TiWAl10 (P312) | PBEsol | C13 63.28 GPa | C33 227.2 GPa | C44 84.73 GPa | highest spin magnetic moment among all atomic sites 0.305 μB | polycrystalline Poisson's ratio ν (Hill average) 0.245 | polycrystalline longitudinal elastic wave velocity v_l 6.815 km/s
ScSiSe3 (P-31m) | r²SCAN+D3(BJ) | C13 8.95 GPa | C33 32.79 GPa | C44 8.53 GPa | polycrystalline Poisson's ratio ν (Hill average) 0.239
ScInN2 (R-3m) | PBEsol | C13 102.3 GPa | C33 358.4 GPa | C44 86.09 GPa | polycrystalline Poisson's ratio ν (Hill average) 0.263 | polycrystalline longitudinal elastic wave velocity v_l 7.230 km/s | aggregate shear-wave velocity V_S 4.100 km/s
KInSe2 (R-3m) | HSE06 | C13 21.56 GPa | C33 66.68 GPa | C44 20.54 GPa | polycrystalline Poisson's ratio ν (Hill average) 0.279 | polycrystalline longitudinal elastic wave velocity v_l 3.789 km/s | aggregate shear-wave velocity V_S 2.099 km/s
Mo2ZnC (R-3m) | PBEsol | C13 152.9 GPa | C33 269.5 GPa | C44 62.17 GPa | polycrystalline Poisson's ratio ν (Hill average) 0.315 | polycrystalline longitudinal elastic wave velocity v_l 5.874 km/s | aggregate shear-wave velocity V_S 3.055 km/s
ZnTiGa2 (P4/mmm) | r²SCAN | C13 65.47 GPa | C33 226.7 GPa | C44 69.44 GPa | polycrystalline Poisson's ratio ν (Hill average) 0.234 | polycrystalline longitudinal elastic wave velocity v_l 5.545 km/s | aggregate shear-wave velocity V_S 3.265 km/s
GdYIn2Al4 (P4/mmm) | r²SCAN | C13 32.35 GPa | C33 146.4 GPa | C44 56.98 GPa | highest spin magnetic moment among all atomic sites 7.118 μB | polycrystalline Poisson's ratio ν (Hill average) 0.185 | polycrystalline longitudinal elastic wave velocity v_l 5.054 km/s
AgCu2VSe4 (P-42m) | r²SCAN | C13 15.88 GPa | C33 55.83 GPa | C44 10.88 GPa | polycrystalline Poisson's ratio ν (Hill average) 0.282 | polycrystalline longitudinal elastic wave velocity v_l 3.229 km/s | aggregate shear-wave velocity V_S 1.779 km/s
Li4ZrS4 (I-42m) | r²SCAN | C13 17.50 GPa | C33 31.31 GPa | C44 12.34 GPa | polycrystalline Poisson's ratio ν (Hill average) 0.269 | polycrystalline longitudinal elastic wave velocity v_l 4.701 km/s | aggregate shear-wave velocity V_S 2.641 km/s
V2Ir (I4/mmm) | PBEsol | C13 189.6 GPa | C33 425.1 GPa | C44 103.0 GPa | polycrystalline Poisson's ratio ν (Hill average) 0.338 | polycrystalline longitudinal elastic wave velocity v_l 5.650 km/s | aggregate shear-wave velocity V_S 2.792 km/s
TiIrGe (P-6m2) | r²SCAN | C13 82.76 GPa | C33 350.2 GPa | C44 62.59 GPa | polycrystalline Poisson's ratio ν (Hill average) 0.328 | polycrystalline longitudinal elastic wave velocity v_l 5.242 km/s | aggregate shear-wave velocity V_S 2.654 km/s
KLiTlAs (R3m) | PBEsol | C13 10.55 GPa | C33 28.92 GPa | C44 8.68 GPa | polycrystalline Poisson's ratio ν (Hill average) 0.267 | polycrystalline longitudinal elastic wave velocity v_l 2.736 km/s | aggregate shear-wave velocity V_S 1.544 km/s
Fe3GeTe2 (FGT) (P6_3/mmc) | rVV10 | C13 14.87 GPa | C33 55.08 GPa | C44 12.86 GPa | highest spin magnetic moment among all atomic sites 2.458 μB | polycrystalline Poisson's ratio ν (Hill average) 0.308; vs lab value: ordered moment 1.625 μB (for Fe, saturation moment per Fe at 0 K)
InGa3P2As2 (R3m), pressurized to 8 GPa | PBEsol | C13 67.64 GPa | C33 191.0 GPa | C44 34.36 GPa | polycrystalline Poisson's ratio ν (Hill average) 0.325 | polycrystalline longitudinal elastic wave velocity v_l 5.463 km/s | aggregate shear-wave velocity V_S 2.782 km/s
NaCd2AlTe4 (I-42m) | PBEsol | C13 29.44 GPa | C33 35.49 GPa | C44 13.58 GPa | polycrystalline Poisson's ratio ν (Hill average) 0.369 | polycrystalline longitudinal elastic wave velocity v_l 3.114 km/s | aggregate shear-wave velocity V_S 1.419 km/s
Sc2ZrCo3 (P4/mmm) | r²SCAN (remark: doubtful) | C13 59.60 GPa | C33 209.9 GPa | C44 64.39 GPa | orbital contribution to the magnetic moment of the most magnetic element 0.031 μB | polycrystalline Poisson's ratio ν (Hill average) 0.243 | polycrystalline longitudinal elastic wave velocity v_l 5.726 km/s
Sc2HfPd (P4/mmm) | PBEsol | C13 75.66 GPa | C33 121.7 GPa | C44 59.00 GPa | polycrystalline Poisson's ratio ν (Hill average) 0.295 | polycrystalline longitudinal elastic wave velocity v_l 4.487 km/s | aggregate shear-wave velocity V_S 2.418 km/s
Mo2RhNi (P4/mmm) | r²SCAN | C13 197.9 GPa | C33 400.5 GPa | C44 168.3 GPa | polycrystalline Poisson's ratio ν (Hill average) 0.294 | polycrystalline longitudinal elastic wave velocity v_l 6.433 km/s | aggregate shear-wave velocity V_S 3.473 km/s
NbRh (P4/mmm) | r²SCAN | C13 179.4 GPa | C33 390.5 GPa | C44 107.7 GPa | polycrystalline Poisson's ratio ν (Hill average) 0.346 | polycrystalline longitudinal elastic wave velocity v_l 5.774 km/s | aggregate shear-wave velocity V_S 2.804 km/s
Sr2TeI2 (R-3m) | PBEsol+D3(BJ) | C13 15.26 GPa | C33 30.81 GPa | C44 12.18 GPa | polycrystalline Poisson's ratio ν (Hill average) 0.281
Fe6IrGa (R-3m) | r²SCAN | C13 91.38 GPa | C33 341.4 GPa | C44 56.85 GPa | highest spin magnetic moment among all atomic sites 3.026 μB | polycrystalline Poisson's ratio ν (Hill average) 0.326 | polycrystalline longitudinal elastic wave velocity v_l 5.272 km/s
Ba4SSe3 (R-3m) | r²SCAN | C13 28.82 GPa | C33 62.69 GPa | C44 30.97 GPa | polycrystalline Poisson's ratio ν (Hill average) 0.255 | polycrystalline longitudinal elastic wave velocity v_l 3.882 km/s | aggregate shear-wave velocity V_S 2.227 km/s
CsCaP (P4/nmm) | LDA | C13 18.57 GPa | C33 44.53 GPa | C44 7.89 GPa | polycrystalline Poisson's ratio ν (Hill average) 0.291 | polycrystalline longitudinal elastic wave velocity v_l 3.594 km/s | aggregate shear-wave velocity V_S 1.952 km/s
ZrCo7 (P-6m2), fixed TiCo7 cell | PBEsol | C13 175.2 GPa | C33 459.8 GPa | C44 97.76 GPa | highest spin magnetic moment among all atomic sites 1.389 μB | polycrystalline Poisson's ratio ν (Hill average) 0.345 | polycrystalline longitudinal elastic wave velocity v_l 6.380 km/s